Calculated properties

formula; space group; system; method; volume per atom [A^3/atom]; measured
DyCoPt; P63/mmc; -; PBE; 18.9; -
CsCl-type RuSi; Pm-3m; -1.5% equibiaxial strain in (110); PW91; 12.5; -
α-NaOH; -; -; r2SCAN+D4; 10.2; NaOH (P21/m): volume 10.98 Å³/atom (diffraction)
CsICl2; R-3m; -; SCAN; 35.3; volume 35.27 Å³/atom (diffraction)
SnGe3; P-4m2; +1% uniaxial strain along [110]; PET-OMat-S (machine-learned potential); 27.1; -
Nb3WO8; Cmmm; +2% equibiaxial strain in (010); r2SCAN; 12.0; -
L12 Pt3In; Pm-3m; +1.6% equibiaxial strain in (111); PBEsol; 16.2; unstrained Pt3In (Pm-3m): volume 15.86 Å³/atom (diffraction)
InF3; R-3c; -; revPBE; 16.1; volume 15.19 Å³/atom (diffraction)
vacancy-ordered double perovskite Rb2PtCl6; Fm-3m; -; rev-vdW-DF2; 27.0; volume 26.82 Å³/atom (diffraction)
Fe2Co3Ni3; P4mm; [110] axis strained uniaxially by -2.25%; PET-OMat-S (machine-learned potential); 10.9; -
GeSiCSn; P3m1; [0001] axis strained uniaxially by +2.4%; MACE-MPA-0 (machine-learned potential); 18.9; -
AuAlTeSe; Pmm2; at 2 GPa; vdW-DF-C09; 23.1; -
Pb3CGe2; I-4m2; -; PBEsol; 26.6; -
AgCu4As3S4; Pm; +0.75% equibiaxial strain in (001); PBE; 20.4; -
HfMo5CN5; P3m1; -2.25% equibiaxial strain in (0001); r2SCAN+rVV10; 10.0; -
Sc3In2N5; I4/mmm; -; r2SCAN; 11.9; -
Ga4PAsSb2; P1; [100] axis strained uniaxially by +1.5%; PET-OMat-S (machine-learned potential); 26.2; -
TiSiO4; Cmmm; -; PET-MAD-S 1.6+D3(BJ) (machine-learned potential); 9.0; -
CuCoPtNi; Pmmm; -; EAM (force field); 11.7; -
CaF2-type CoSi2; -; -; LDA+SOC; 12.2; volume 12.87 Å³/atom (diffraction)
SrCaZrTiO6; P-42c; -; rigid-ion Morse (force field); 12.7; -
MnCo4Ni3; P-4m2; -; PBEsol; 10.6; -
Ba3GeO5; I4/mcm; +1.5% biaxial strain in the (001) plane; PET-OMat-S (machine-learned potential); 18.3; -
TaNbO5; C2/m; -; PBEsol; 13.8; -